First-principles data

With r²SCAN+rVV10, we obtain for CrS [P6_3/mmc, No. 194] (remark: not the ground state) a mean atomic volume of 16.5 A^3/atom. When it is measured, the volume is 14.81 Å³/atom (diffraction). Calculations on VPd4Au3 [Fmmm, No. 69] with r2SCAN yield a mean atomic volume of 15.8 A^3/atom. Calculations on NaGaTe2 [P-4m2, No. 115] ((001) in-plane biaxial strain of -0.5%) with PET-OMat-S (machine-learned potential) yield a mean atomic volume of 35.2 A^3/atom. With rVV10, we obtain for Mg2MnIBr5 [Cm, No. 8] (AFM, alternating (110) planes) a mean atomic volume of 28.3 A^3/atom. With MACE-MPA-0 (machine-learned potential), we obtain for Sc6PtAl2 [P-62m, No. 189] a mean atomic volume of 21.3 A^3/atom. Calculations on BaPdS3 [P6_3/mmc, No. 194] with PBEsol yield a mean atomic volume of 22.1 A^3/atom. With MACE-MPA-0 (machine-learned potential), we obtain for Hf4CrCN4 [I4mm, No. 107] a mean atomic volume of 11.3 A^3/atom. With PET-OMAD-S+D3(BJ) (machine-learned potential), we obtain for Ga5Al3TeSe7 [P3m1, No. 156] (at a pressure of 1.5 GPa) a mean atomic volume of 22.8 A^3/atom. With r²SCAN+rVV10, we obtain for Ga3AlSe3S [P3m1, No. 156] a mean atomic volume of 23.8 A^3/atom. Calculations on Zr2CuAs2 [P6_3/mmc, No. 194] with LDA yield a mean atomic volume of 17.2 A^3/atom. With rev-vdW-DF2, we obtain for BiN2F5 [Immm, No. 71] (remark: doubtful: two programs disagree under rev-vdW-DF2) a mean atomic volume of 17.9 A^3/atom. Calculations on SnH4 [I-43m, No. 217] with SCAN+rVV10 yield a mean atomic volume of 15.7 A^3/atom. With PBEsol, we obtain for TiVMo2O6 [R3] (+2% uniaxial strain along [0001]) (remark: doubtful) a mean atomic volume of 10.2 A^3/atom. With PBEsol, we obtain for U2Cr3Si [P6_3/mmc, No. 194] a mean atomic volume of 14.6 A^3/atom. Calculations on Cu2ZnGeS2Se2 [P1, No. 1] with PET-OMat-S (machine-learned potential) yield a mean atomic volume of 20.7 A^3/atom. With PET-OMAD-S+D3(BJ) (machine-learned potential), we obtain for In4Al3NAs6 [R3m, No. 160] ((0001) in-plane biaxial strain of +1.5%) a mean atomic volume of 23.7 A^3/atom.